DFT results

Ca3CdO4 (Pm-3m) by HSE06 -> hole conductivity effective mass (directional harmonic mean) 0.798 m₀
MgZn5S4Se2 (P3m1) by PBEsol+D3(BJ) -> CBM effective mass 0.17 m₀
rhombohedral In₂YCsI₆ (#146) by PBEsol -> ΔHf -1.21 eV per atom
Bi2O2Se (I4/mmm), -0.5% uniaxial strain along [100] by PET-OMat-S (machine-learned potential) -> average lattice thermal conductivity at 300 K 1.778 W/(m·K), κL perpendicular to c at 300 K 2.179 W/(m·K), lattice thermal conductivity parallel to c (300 K) 0.977 W/(m·K), mean κ_lat of the monoisotopic crystal at T = 300 K 1.784 W/(m·K); vs expt.: unstrained Bi2O2Se (I4/mmm): thermal conductivity = 1 W/(m K) (polycrystal, 295 K, measured total); unstrained Bi2O2Se (I4/mmm): thermal conductivity = 1.74 W/(m K) (single crystal, in the basal plane, 300 K, frequency-domain thermoreflectance), thermal conductivity = 0.92 W/(m K) (single crystal, along c, 300 K, frequency-domain thermoreflectance)
monoclinic Zr₃C₂ (#12) by HSE06 (remark: doubtful: it includes the strain energy of another functional's geometry) -> ΔHf -0.92 eV per atom
monoclinic MoLaO₄ (#15) by PBEsol -> theoretical VBM–CBM gap 0.00 eV
orthorhombic MnTi₃ (#71) by r2SCAN+rVV10 -> ΔHf -0.10 eV per atom
monoclinic In₃AlNP₂As (#6) by TPSS -> theoretical VBM–CBM gap 0.00 eV
triclinic Sc₂YLa₅O₁₂ (#1) by HSE06 -> calculated density 5.535 g/cm^3, mean nearest-neighbour distance 2.206 Å, lattice parameter a 6.814 Å, lattice parameter b 6.854 Å, length of lattice vector c 6.863 Å, Y–neighbour distance averaged over the 6 closest atoms 2.313 Å
NaInSe2 (P-3m1), -3% biaxial strain in the (0001) plane by MN15-L -> theoretical minimum direct energy gap 2.075 eV
orthorhombic RuLaC₂ (#38) by vdW-DF2 -> theoretical VBM–CBM gap 0.00 eV
monoclinic Al₄GaInN₃P₃ (#8) by r2SCAN -> theoretical VBM–CBM gap 0.61 eV
ilmenite-type ZnTiO3 (R-3) by r2SCAN+D3(BJ)-ATM -> average volume per atom 10.2 Å³ per atom
Ti3VSi2 (Cmmm) by SevenNet-l3i5 (machine-learned potential) (remark: doubtful: it relaxed to a cell whose proportions differ from the given one's by over 8%) -> bulk elastic modulus 144 GPa
tetragonal Mo₅Ti₃ (#115) by PET-OMAD-S (machine-learned potential) (remark: without LO-TO splitting) -> highest Γ-point phonon frequency 295 cm-1
Hf3ZnAl3Si2 (P-62m) by HSE06 -> theoretical VBM–CBM gap 0.00 eV
rhombohedral ZrHfSbP (#160) by LAK -> electronic DOS in a window of about ±0.2 eV centered on the Fermi energy 0.116 states/eV per atom
InP, biaxial ε∥ = -0.75%, (110) plane by r2SCAN (remark: without LO-TO splitting) -> highest Γ-point phonon frequency 301 cm-1; vs expt.: unstrained InP (zincblende, F-43m): highest zone-centre phonon = 308.2 cm⁻¹ (4.2 K, quoted from earlier work)
cubic GaIn₂NaF₆ (#225) by LDA -> hole conductivity effective mass (directional harmonic mean) 1.672 m₀, shear modulus (VRH average) 17.34 GPa, polycrystalline Young's modulus (Hill) 47.50 GPa, C11 100.8 GPa, C12 40.78 GPa, C44 11.80 GPa
WC-type NbN (P-6m2) by vdW-DF3-opt2 -> average volume per atom 10.8 Å³ per atom; vs expt.: volume = 10.44 Å³/atom (diffraction)
MgHf2B6 (P6/mmm) by MS-B86bl -> electronic DOS in a window of about ±0.2 eV centered on the Fermi energy 0.158 states/eV per atom
orthorhombic ordered WSi₀.₅Ge₁.₅ (#38) by r2SCAN-L -> average volume per atom 14.9 Å³ per atom
tetragonal Li₂ScSb (#123), lattice parameters set to ScAg₂Sb values by HSE06 -> electronic DOS in a window of about ±0.2 eV centered on the Fermi energy 0.187 states/eV per atom, Fermi-surface average of vF 4.807 10⁵ m/s
rhombohedral SnMgAg₂Cl₆ (#146) by PET-MAD-S 1.6 (machine-learned potential) -> ΔHf -1.22 eV per atom
Mg2Zn2S3Se (P3m1), +1% uniaxial strain along [11-20] by r2SCAN -> lowest optical phonon frequency at Γ (imaginary shown as negative) 43.47 cm-1, mean electronic dielectric constant ε∞ 4.736, static refractive index n(0) averaged over directions 2.176
orthorhombic Nb₂BaO₆ (#55) by HSE06 -> average volume per atom 13.8 Å³ per atom; vs expt.: Nb2BaO6 (P21/c): volume = 13.86 Å³/atom (diffraction)
orthorhombic tridymite (SiO2) (C2221) by r2SCAN -> average volume per atom 14.9 Å³ per atom; vs expt.: volume = 15.08 Å³/atom (diffraction)
orthorhombic ZnBaO₂ (#63), biaxial ε∥ = +1%, (010) plane by PBEsol -> lowest optical phonon frequency at Γ (imaginary shown as negative) 67.41 cm-1, average lattice thermal conductivity at 300 K 3.871 W/(m·K), mean κ_lat of the monoisotopic crystal at T = 300 K 3.890 W/(m·K)
orthorhombic Ni₃YSi₂ (#65) by LAK -> electronic DOS in a window of about ±0.2 eV centered on the Fermi energy 0.568 states/eV per atom
tetragonal Cu₂CaSiS₄ (#121), +1.6% [100] uniaxial strain by PBEsol -> strain energy Es 0.657 meV per atom, tension-positive uniaxial stress 0.701 GPa
tetragonal CrN (#139) by HSE03 (remark: doubtful) -> theoretical VBM–CBM gap 1.01 eV
monoclinic W₂NbS₄ (#12) by PET-OMat-S (machine-learned potential) -> lowest optical phonon frequency at Γ (imaginary shown as negative) 123.2 cm-1